| Formula | Space group | Case | observed | Theory | Remark | Result |
|---|---|---|---|---|---|---|
| MgZnPI (11-20) surface | P3m1 | t_film = 8.5 Å | - | DFT (PBE) | - | calculated smallest direct gap 1.736 eV |
| PtPdSe2TeS | - | freestanding sheet | - | DFT (PBE) | doubtful | ionization energy 5.28 eV |
| ordered Sc0.4In0.4Ga0.2N | Cm | - | - | PW91 | - | calculated widest gap near the Fermi level 1.649 eV; calculated gap between filled and empty levels 1.649 eV |
| ZrTaC2 | P4/mmm | - | - | WC | - | shear modulus (Hill average) 211.0 GPa; Young's modulus (Hill average) 510.3 GPa; Poisson's ratio (Hill average) 0.209; longitudinal speed of sound in a polycrystal 7.423 km/s; transverse speed of sound in a polycrystal 4.502 km/s; elastic Debye temperature 650.4 K |
| Sn3ZnO4 | Pmm2 | - | - | PBE+D3(BJ) | without LO-TO splitting | highest zone-center phonon 530 cm⁻¹ |
| ScAlN2 | P-6m2 | (11-20) surface, 7.0 Å film | - | DFT-LDA | - | mean distance to the nearest neighbour 1.945 Å; distance between the film's outermost nuclei 5.489 Å; shortest distance between two atoms 1.843 Å |
| Bi2SSeTe | R3m | freestanding sheet, 3-layer slab | - | DFT (r2SCAN) | - | calculated smallest direct gap 0.308 eV |
| Ba2TiNbO6 | Cmmm | P substituting for O (next to 2 Ti), 1 in 18 | - | DFT (r2SCAN) | - | substitution energy 6.10 eV |
| Sr2NbTiO6 | P4/mmm | - | - | DFT (PBEsol) | - | formation energy -3.14 eV per atom |
| ScBi2SbTe6 | - | freestanding sheet | - | DFT (PBEsol) | doubtful | ionization energy 5.01 eV |
| hexagonal diamond Si (10-10) surface | P6_3/mmc | 6.6 Å film with H-terminated surfaces | bulk Si (4-layer polytype, P63/mmc): band gap = 1.2 eV (optical transmission) | DFT (PBEsol) | - | calculated band gap 0.96 eV |
| Sc2O3 | P-3m1 | (0001) surface, 22.2 Å film | - | rSCAN | - | electron affinity 3.15 eV |
| Cu3Ni | Pm-3m | - | - | EAM (force field) | - | bulk modulus 148 GPa |
| CsCl-type TaW | - | Ta_W× defect, 32 atoms per supercell | - | DFT (PBE) | - | mean outward shift of the defect site's first shell of neighbours 0.027 Å; largest shift of a host atom 0.027 Å |
| C15 YRh2 | - | Va_Y× defect, 24 atoms per supercell | - | DFT (r2SCAN) | - | density of states within about 0.4 eV of the Fermi level 0.707 states/eV per atom |
| ZnSnCTe | R3m | - | - | PET-MAD-S 1.6 (machine-learned potential) | - | volume 22.4 Å³ per atom |